CdBaBO3F [P-6] / r2SCAN / static permittivity: 13.8
CdCu2GeSeSTe2 [Cm] / MS2 (remark: doubtful: it includes the strain energy of another functional's geometry) / energy of formation: -0.21 eV/atom
Au5Pt [Cmmm], (100)-plane biaxial strain: -2.4% / HSE06 / density of states within about 0.2 eV of the Fermi level: 0.234 states/eV per atom / energy relative to the unstrained cell: 5.793 meV/atom / mean in-plane stress, positive in tension: -2.998 GPa
Ni2ZrMg [Fm-3m], +1.5% shear, axes [001] and [110] / PET-MAD-S 1.6 (machine-learned potential) (remark: without LO-TO splitting) / top optical phonon: 298 cm-1
Pd2Ti [I4/mmm], under uniaxial strain of +2% in the [100] direction / LDA / lowest optical phonon at the zone centre (negative if imaginary): 142.9 cm⁻¹
Sn2Mg2Se3Te [Cm] / r2SCAN (remark: doubtful) / static permittivity: 83.5
AgAlO2 [P63/mmc] / DSH / calculated band gap: 3.34 eV; vs observed: AgAlO2 (Pna21): band gap = 2.95 eV (powder)
BeMg2S3 [Cc] / PBEsol / static permittivity: 7.3
SrAlSiP3 [P21] / vdW-DF3-opt1 / mean electron mass: 0.67 m_e
Al3Cu2NiTiY2 [Amm2] / HSE12s / calculated band gap: 0.00 eV
CdMg3 [Fm-3m] / HSE06 / density of states within about 0.2 eV of the Fermi level: 0.376 states/eV per atom / mean Fermi velocity: 12.16 10⁵ m/s
FeV2 [Cmcm], lattice fixed to that of Ti2Fe / LDA / net moment: 0.13 μB/atom
Si3Ge2Sn [P3m1] / PET-OMat-S (machine-learned potential) / shear modulus (Hill average): 41.09 GPa / Young's modulus (Hill average): 100.9 GPa / elastic constant C11: 119.6 GPa / elastic constant C12: 31.95 GPa / elastic constant C13: 29.93 GPa / elastic constant C33: 135.0 GPa
Na2SnMg2Te4 [C2/m] / HSE06 / calculated smallest direct gap: 1.582 eV
Al3Ru4Mo [P4/mmm] / PBEsol (remark: without LO-TO splitting) / top optical phonon: 373 cm-1
RbAgGaF5 [Pmmm] / PBEsol+D3 / mean electron mass: 0.58 m_e
Al2GaAs3 [Pmn21] / r2SCAN / volume: 22.8 Å³/atom
InRhNbLi [F-43m] / mBJ / mean electron mass: 0.27 m_e
WHf2 [I4/mmm] / HSE06 / volume: 20.4 Å³/atom
Ti6AuTe2 [P-62m] / AM05 (remark: doubtful: the average over energy may be far from the value at the Fermi level itself, and can even change the other way) / density of states within about 0.2 eV of the Fermi level: 0.859 states/eV per atom
Nb5TaAs2P4 [Imm2], (001)-plane biaxial strain: -3% / PBEsol / lowest optical phonon at the zone centre (negative if imaginary): 58.22 cm⁻¹
InZrHf [P4/nmm] / HISS / lowest optical phonon at the zone centre (negative if imaginary): 77.14 cm⁻¹
GaAuTe2 [I-42d] / PBEsol (remark: without LO-TO splitting) / top optical phonon: 199 cm-1
MoWS6 [C2/m] / LDA / volume: 18.1 Å³/atom